DFT results

At the DFT-HSE06 level, Bi substituting for W (next to 5 S and 1 Te) in a sheet of W2S3Te (1 in 12) shows a unit cell dimension a of 3.329 Å, a unit-cell parameter b of 5.739 Å, a z$_{max}$ − z$_{min}$ of the atomic positions of 3.569 Å, an average of the 6 shortest interatomic distances from the doping site of 2.774 Å and a per-atom area change ΔA/A$_{0}$ of 5.384 %.
According to LDA (VWN), the (001) surface of CaPdIn2 (Cmcm) (3.9 Å film) has a computed band gap of 0.00 eV.
At the MS1 level, GaIrSrBa (11-20) (R3m) (8.7-Å-thick slab) shows a work function of 2.64 eV.
At the DFT-r2SCAN level, Ti$_{4}$Si$_{2}$CdSb$_{5}$ (Cm) (far configuration) (remark: doubtful) shows an energy of the pair relative to the two isolated defects of -0.033 eV.
According to DFT-r2SCAN, a 2D slab of Ge$_{2}$PtS$_{2}$Te$_{2}$ has a computed maximum gap around the Fermi energy of 1.134 eV and a computed highest occupied to lowest unoccupied eigenvalue gap of 1.134 eV.
At the DFT-r2SCAN level, ordered Ba$_{0.5}$Ca$_{0.5}$O (P-6m2) shows a V/N of 17.1 Å³/atom.
According to DFT-HSE06, Hg3Zn2Te5 (Imm2) has a unit cell dimension a of 4.516 Å, a unit-cell parameter b of 22.57 Å, a c of 6.405 Å, a crystal density of 6.971 g/cm3, a mean nearest-neighbor separation of 2.719 Å and a min. internuclear distance of 2.664 Å.
According to WC, HgCu$_{2}$GeTe$_{2}$S$_{2}$ (Pmn2$_{1}$) (remark: doubtful: it includes the strain energy of another functional's geometry) has a heat of formation of -0.16 eV per atom.
According to PBEsol+DMFT, CaMnCl6 (C2) has a maximum PM-phase persistent d-shell moment of 3.230 μ_B and a largest instantaneous d-shell magnetic moment of 3.440 μ_B.
According to DFT-PBEsol, a Hf substitutional on Ti (Hf$_\text{Ti}$) in Ti$_{3}$Zr$_{3}$GeSi$_{2}$ (P31m) (substitution level 1/9) has an electronic DOS in a window of about ±0.4 eV centered on the Fermi energy of 0.768 states/eV per atom.
At the DFT-r2SCAN level, Ir2Rh3 (P21/m) shows a unit cell dimension a of 6.033 Å, a unit-cell parameter b of 3.816 Å, a c of 6.038 Å, a crystal density of 16.56 g/cm3, a mean nearest-neighbor separation of 2.684 Å and an angle β between the conventional lattice vectors a and c of 90.05 deg.
At the N12 level, a 2D slab of titanium diselenide (R-3m) (thickness of 3 layers) shows a computed band gap of 0.00 eV. Measurements on TiSe2 (normal phase, 2 trilayers, P-3m1) find a band gap of 0.05 eV (few layers, film, 2 layers, 300 K, ARPES lineshape fitting).
According to vdW-DF2, Cu$_{3}$AgTi$_{2}$ (11-20) (P3m1) (6.7-Å-thick slab) has an electronic DOS in a window of about ±0.2 eV centered on the Fermi energy of 0.920 states/eV per atom.
At the optB88-vdW level, a Na substitutional on Li (Na$_\text{Li}$) in AlPdZrLi (F-43m) (substitution level 1/8) (remark: doubtful: it includes the strain energy of another functional's geometry) shows a substitutional energy of 1.44 eV.
At the DFT (LDA) level, a neutral Si-site vacancy (V$_\text{Si}$) (3-fold site) in Si$_{5}$C$_{3}$ (I-42m) (C-rich limit, 40-atom supercell) (remark: doubtful: it includes the strain energy of another functional's geometry) shows a formation energy of 2.76 eV.
According to PET-OMAD-S (machine-learned potential), Al$_{5}$Rh$_{4}$Ru (P4/mmm) has a V/N of 13.1 Å³/atom.
According to OFR2, InBPAs (Pmm2) has an electronic DOS in a window of about ±0.4 eV centered on the Fermi energy of 0.080 states/eV per atom.
At the HSE12 level, BaRu4Sb12 (Im-3) shows an electronic DOS in a window of about ±0.4 eV centered on the Fermi energy of 0.443 states/eV per atom.
At the DFT-r2SCAN level, a Pd substitutional on Ag (Pd$_\text{Ag}$) in CuAgSr$_{6}$ (P-31c) (substitution level 1/4) shows a substitutional energy of -0.98 eV.
At the DFT (LDA) level, tetragonal cesium perrhenate (001) (I4$_{1}$/amd) (11.0-Å-thick slab) shows an EA of 3.51 eV.
At the vdW-DF3-opt1 level, the (10-10) surface of CoSn8 (P-62m) (20.8 Å film) shows an electronic DOS in a window of about ±0.2 eV centered on the Fermi energy of 0.551 states/eV per atom.
At the HSE06+D3(BJ) level, a 2D slab of beta-molybdenum ditelluride (1L) (remark: doubtful: the average over energy may be far from the value at the Fermi level itself, and can even change the other way) shows an electronic DOS in a window of about ±0.2 eV centered on the Fermi energy of 0.107 states/eV per atom.
According to DFT-PBEsol, a Ba substitutional on Rb (Ba$_\text{Rb}$) (site 1 of 2) in rubidium chloride (R3m) (substitution level 1/14) (remark: doubtful) has a substitutional energy of 0.66 eV.
According to PET-OMat-S (machine-learned potential), a Co substitutional on Pd (Co$_\text{Pd}$) (site 2 of 2) in Pd$_{6}$FeHf (P6$_{3}$/mmc) (substitution level 1/24) has a substitutional energy of 0.92 eV.
At the DFT-PBEsol level, Y$_{2}$PrMg$_{5}$ (Fmmm) shows a net magnetic moment μ of 0.29 μB per atom.
According to DFT-r2SCAN, C16N8H48Br3Cl (P1) has a bulk elastic modulus of 11 GPa.
At the r2SCAN+D3(BJ) level, a neutral Al-site vacancy (V$_\text{Al}$) (site 2 of 4) in Al$_{2}$InP$_{3}$ (P3m1) (48-atom supercell) (remark: doubtful: the moment doesn't fit the electron count, so bands are partly filled on this k-mesh) shows a computed maximum gap around the Fermi energy of 1.046 eV and a computed highest occupied to lowest unoccupied eigenvalue gap of 0.000 eV.
According to r2SCAN+D3(BJ)-ATM, IrTaO$_{4}$ (100) (C2/m) (11.9-Å-thick slab) has a surface formation energy of 1.71 J/m2.
At the HSEsol level, a neutral native Mg interstitial (Mg$_\text{i}$) in MgCa$_{5}$ (P-62m) (36-atom supercell) shows an electronic DOS in a window of about ±0.4 eV centered on the Fermi energy of 0.833 states/eV per atom.
According to HLE17, the (110) surface of HfZrRuRh (F-43m) (9.1 Å film) has an electronic DOS in a window of about ±0.2 eV centered on the Fermi energy of 0.656 states/eV per atom.
At the DFT-PBEsol level, Co$_{3}$VZr$_{2}$ (P6$_{3}$/mmc) (remark: without LO-TO splitting) shows a maximum zone-center phonon frequency (no LO-TO splitting) of 316 cm⁻¹.
According to DFT (LDA), the (110) surface of YAg2In (Fm-3m) (7.3 Å film) has a work function of 4.09 eV.